First-principles data

Compound & Space group & Case & Theory & Remark & Result & measured \\
\hline
Be$_2$PbZnTe$_4$ & P3m1, trigonal & - & r2SCAN & - & ΔH$_f$ -0.36 eV per atom & - \\
Y$_2$B$_3$C & Imm2, orthorhombic & - & r²SCAN-L & - & ΔH$_f$ -0.52 eV per atom & - \\
Cu2Sb & Fm-3m & - & PBEsol & - & V/N 17.8 Å3/atom & Cu2Sb (P4/nmm): volume = 16.28 Å³/atom (diffraction) \\
HfSn$_2$Se$_6$ & R-3, rhombohedral & ε_[11-20] = +1.2%, uniaxial & r²SCAN+D3(BJ) & - & mean transverse normal strain -0.351 % & - \\
β1-Cu3Al & Fm-3m & +1% biaxial strain in the (111) plane & EAM (force field) & - & V/N 13.4 Å3/atom & - \\
Sr$_2$TiGeO$_6$ & Fm-3m, cubic & - & HISS & doubtful & harmonic mean of the directional hole effective masses 1.018 m₀ & - \\
NiSnO$_2$ & P6$_3$/mmc, hexagonal & - & HSE06 & not the ground state & K$_0$ 147 GPa & - \\
Ba$_3$Mg$_3$Sb$_2$AsH$_3$ & R3, rhombohedral & - & PBEsol & - & static dielectric constant κ 15.6 & - \\
TeO$_2$ & Fdd2, orthorhombic & biaxially strained by +3% in the (001) plane & HSE06 & - & theoretical E$_g$ 4.08 eV & unstrained TeO2 (α, P41212): optical gap = 3.75 eV \\
D022 VNi$_3$ & - & - & PBEsol & - & V/N 10.8 Å3/atom & volume = 11.14 Å³/atom (diffraction) \\
rhombohedral Li2NaAsBr6 & R-3 & - & r²SCAN+D3(BJ)-ATM & - & theoretical direct band gap 3.447 eV & - \\
NaCaCdSb & F-43m, cubic & - & PBEsol & - & Voigt–Reuss–Hill shear modulus 22.03 GPa; VRH Young's modulus 54.32 GPa; elastic constant C$_{11}$ 61.28 GPa; elastic constant C$_{12}$ 20.19 GPa; elastic constant C$_{44}$ 23.08 GPa & - \\
Ag$_2$ZnPbS$_4$ & I-42m, tetragonal & at 3 GPa & HSE06 & doubtful & theoretical E$_g$ 0.49 eV & - \\
SrCaMg$_4$In$_2$Sn$_2$ & Amm2, orthorhombic & - & r2SCAN & - & V/N 27.3 Å3/atom & - \\
Pb$_3$HgSn$_2$Te$_6$ & Amm2, orthorhombic & - & rev-vdW-DF2 & - & ΔH$_f$ -0.31 eV per atom & - \\
Bi$_2$Te$_2$O$_7$ & C2/m, monoclinic & ε_[100] = -2%, uniaxial & PBEsol & - & theoretical direct band gap 2.845 eV & - \\